1. CuZnSe2 (R3m): PW91 computed VBM–CBM gap 0.00 eV
2. 4H-S2Sn (P63mc), free-standing 2D crystal, 4-layer slab: WC computed VBM–CBM gap 1.17 eV; vs observed: bulk S2Sn (4-layer polytype, P63mc): band gap 2.22 eV (optical absorption)
3. WMoO6 (Amm2): HSE06@PBE computed VBM–CBM gap 1.81 eV
4. GeSeSnTe, free-standing 2D crystal: HSE06 computed VBM–CBM gap 1.37 eV
5. hcp Zn, (0001)-oriented surface, film thickness 14.8 Å: WC computed VBM–CBM gap 0.00 eV; vs observed: bulk Zn (P63/mmc): band gap 0 eV (a metal, no gap)
6. BaSrF4 (R-3m), (11-20) surface, 6.5 Å film: HSE06@PBE computed VBM–CBM gap 7.17 eV
7. InAlGa2O6 (R3): GW (G₀W₀@PBE) computed VBM–CBM gap 4.07 eV
8. CoCu3 (Pm-3m), (111)-oriented surface, film thickness 8.2 Å: revPBE computed VBM–CBM gap 0.00 eV